DFT results

| Formula | Space group | System | Theory | Remark | Result | experiment |
|---|---|---|---|---|---|---|
| orthorhombic FeNi3B2 | Fmm2, orthorhombic | - | HISS | not the ground state | total magnetic moment per atom 0.58 μB per atom | - |
| Ga2AlN3 | Imm2 | +1% biaxial strain in the (001) plane | AM05 | - | calculated smallest direct gap 2.462 eV | Ga2AlN3 (alloy, P63mc): band gap = 4.09 eV (film, photoluminescence peak) |
| hexagonal CrSn2 | P6222, hexagonal | - | r2SCAN+rVV10 | not the ground state | DOS near E_F (about ±0.2 eV) 0.577 states/eV per atom; spin polarization near the Fermi level -1.73 %; largest local spin magnetic moment μ_spin 3.906 Bohr magnetons | - |
| trigonal Ga4P3As | P3m1, trigonal | (11-20) in-plane biaxial strain of -1% | DFT (PBEsol) | - | ΔE vs. the undeformed cell 2.307 meV atom⁻¹; mean biaxial stress (tension positive) -1.801 GPa | - |
| tetragonal Cs2Mg2PBi | P4mm, tetragonal | - | DFT (LDA) | - | ΔH_f -0.67 eV per atom | - |
| tetragonal InSn | P4/mmm, tetragonal | under an applied pressure of 4 GPa | optB88-vdW | - | average volume per atom 26.8 A^3/atom | - |
| monoclinic Zn3In3AsP2Te3 | Cm, monoclinic | - | BLYP+D3 | - | m_e* 0.04 m_0 | - |
| orthorhombic Sr2PtZn | Amm2, orthorhombic | - | hybrid DFT (HSE06) | - | calculated electronic band gap 0.00 eV | - |
| trigonal TlMgGaCl6 | P312, trigonal | constrained to the TlMgInCl6 lattice | DFT (r2SCAN) | - | lowest q = 0 optical phonon frequency ν_opt (minus sign if imaginary) 33.88 cm⁻¹; ε_∞ (isotropic average) 2.954; n_∞ (orientational average) 1.719; birefringence (n_e − n_o) -0.009 | - |
| monoclinic KMgAuSe2 | P2/c, monoclinic | - | optB88-vdW | - | m_e* 0.35 m_0 | - |
| rhombohedral Ga4AlN2As3 | R3m, rhombohedral | (0001) in-plane biaxial strain of -0.5% | hybrid DFT (HSE06) | - | DOS near E_F (about ±0.2 eV) 0.074 states/eV per atom; ΔE vs. the undeformed cell 0.524 meV atom⁻¹; mean biaxial stress (tension positive) -0.930 GPa | - |
| tetragonal BaSr2GaO | P4/mmm, tetragonal | - | DFT (r2SCAN) | - | ρ × λ parallel to the c axis 31.04 10⁻¹⁶ Ω m² | - |